Calculated properties

Compound  Space group  System  Theory  Remark  Result  lab value
W$_4$SSe$_7$  P3m1, No. 156  biaxial ε$_∥$ = -2%, (0001) plane  rev-vdW-DF2  -  calculated minimum direct band gap 1.423 eV  -
SnSSe  P-3m1, No. 164  biaxial ε$_∥$ = -2.4%, (0001) plane  GW (G0W0 from PBEsol)  -  calculated minimum direct band gap 1.669 eV  -
TiYRbO$_4$  I4mm, No. 107  -  hybrid DFT (HSE06)  -  calculated minimum direct band gap 4.236 eV  -
HgMgS$_2$  R3m, No. 160  -  HSE06@PBE  -  calculated minimum direct band gap 1.710 eV  -
Ga$_2$Mg$_4$O$_7$  P6$_3$/mmc, No. 194  at a pressure of 16 GPa  PBE0@PBE  -  calculated minimum direct band gap 5.700 eV  -
BeSO$_4$  I-4, No. 82  ε_[110] = -3%, uniaxial  HSE06+D3(BJ)  -  calculated minimum direct band gap 9.289 eV  -
1T-SnS$_2$  -  biaxial ε$_∥$ = -2.4%, (0001) plane  vdW-DF-cx  -  calculated minimum direct band gap 1.786 eV  unstrained SnS2 (P-3m1): smallest direct gap 2.88 eV (optical measurement)
Sn$_2$GeSiO$_8$  Pm, No. 6  biaxial ε$_∥$ = +0.5%, (001) plane  DFT (PBE)  -  calculated minimum direct band gap 1.123 eV  -
Ge$_4$S$_7$Se  P3m1, No. 156  biaxially strained by +3% in the (0001) plane, cell otherwise fixed  PBE+D3  doubtful: the gap is so narrow that the bands may be crossed or inverted  calculated minimum direct band gap 0.592 eV  -
BaCaHf2O6  P4/mmm, No. 123  at 6 GPa  HSE06@PBE  -  calculated minimum direct band gap 5.530 eV  -
Zn2SSe  P3m1  at 3 GPa  hybrid DFT (HSE06)  -  calculated minimum direct band gap 2.637 eV  -
LaYNb2O8  C2  -0.5% uniaxial strain along [010]  r²SCAN+rVV10  -  calculated minimum direct band gap 4.287 eV  -
Al3P2As  Imm2  -0.75% uniaxial strain along [001]  GW (G0W0 from PBE)  -  calculated minimum direct band gap 2.313 eV  -
NbTaLi$_2$O$_6$  R-3, No. 148  +1.12% shear, axes [11-20] and [1-100]  HSE06@PBE  -  calculated minimum direct band gap 4.830 eV  -
rock-salt RbBr  Fm-3m  +1% biaxial strain in the (001) plane  GW (G0W0 from PBE)  -  calculated minimum direct band gap 6.715 eV  unstrained RbBr (rocksalt, Fm-3m): band gap 7.4 eV
AlScInN$_3$  P3m1, No. 156  in the InGaAlN$_3$ lattice  DFT (PBE)  -  calculated minimum direct band gap 1.441 eV  -
Al$_2$BiLaO$_6$  P4$_2$/mcm, No. 132  at a pressure of 12 GPa  DFT (PBEsol)  -  calculated minimum direct band gap 3.132 eV  -
high-temperature clinoenstatite (MgSiO3)  C2/c  +0.5% uniaxial strain along [100]  DFT (PBE)  -  calculated minimum direct band gap 4.717 eV  unstrained MgSiO3 (enstatite, Pbca): band gap 8.8 eV (300 K, normal-incidence specular reflectance)
SbFeO$_2$F$_2$  C2/c, No. 15  at a pressure of 6 GPa  HSE03  -  calculated minimum direct band gap 2.122 eV; max. atomic spin moment m$_s$ 4.264 μ_B  -
PbCdSSe  R3m, No. 160  in the MgPbSSe lattice  revPBE  -  calculated minimum direct band gap 1.191 eV  -
AlN  F-43m, No. 216  at a pressure of 3 GPa  MS2  -  calculated minimum direct band gap 4.641 eV  AlN (F-43m): smallest direct gap 5.93 eV (film, spectroscopic ellipsometry)
3C-SiC  -  biaxial ε$_∥$ = -3%, (111) plane  GW (G0W0 from PBE)  -  calculated minimum direct band gap 5.409 eV  unstrained SiC (3C, F-43m): smallest direct gap 5.8 eV (X5v-X1c critical point transition, assigned with band calculation, reflectivity)
Sr2PtSeO6  I4/m  -  HSE06@PBE  -  calculated minimum direct band gap 0.886 eV  -
CuNa$_2$LiSe$_2$  P-6m2, No. 187  biaxial ε$_∥$ = -0.5%, (0001) plane  DFT (PBEsol)  -  calculated minimum direct band gap 0.303 eV  -
ZnMgO$_2$  R3m, No. 160  -  HSE06+D3(BJ)-ATM+SOC  -  calculated minimum direct band gap 3.383 eV  ZnMgO2 (alloy, P63mc): band gap 4.5 eV (film)
Bi$_2$Sb$_2$S$_3$Te$_3$  Cm, No. 8  ε_[010] = -1.5%, uniaxial  DFT-LDA  doubtful: the gap is so narrow that the bands may be crossed or inverted  calculated minimum direct band gap 0.092 eV  -
YLaO$_3$  P3m1, No. 156  at a pressure of 7.5 GPa  hybrid DFT (HSE06)  -  calculated minimum direct band gap 5.908 eV  -
ZrAl$_2$O$_5$  Cmcm, No. 63  +3.38% shear, axes [100] and [001]  PBE0@PBE  -  calculated minimum direct band gap 7.604 eV  -
monoclinic In2GaAlN4  P2_1, no. 4  -  hybrid DFT (HSE06)  -  calculated minimum direct band gap 1.914 eV  -
GeSi$_3$O$_8$  Cmmm, No. 65  biaxial ε$_∥$ = -1.6%, (001) plane  HSE06@PBE  -  calculated minimum direct band gap 6.152 eV  -
VTaO$_5$  I4mm, No. 107  -  DFT (PBE)  -  calculated minimum direct band gap 0.191 eV  -
BiPS$_3$  -  2D slab  HSE06@PBE  -  calculated minimum direct band gap 1.584 eV  -